open-framework Si (Si24) (Cmcm)
functional: GW (G0W0@r2SCAN)
calculated minimum direct energy gap: 1.134 eV
experimental value: smallest direct gap 1.39 eV (powder, optical absorption edge)

B4PAsSb2 (R3m, #160)
functional: optB88-vdW
calculated minimum direct energy gap: 1.455 eV

β-copper tetraiodomercurate, +1.5% uniaxial deformation along [001]
functional: GFN1-xTB (tight binding)
calculated minimum direct energy gap: 2.822 eV
experimental value: Cu2HgI4 (I-42m): band gap 1.96 eV (film, optical measurement)

InGa2Al2N5 (Cm, #8)
functional: hybrid DFT (HSE06)
calculated minimum direct energy gap: 2.839 eV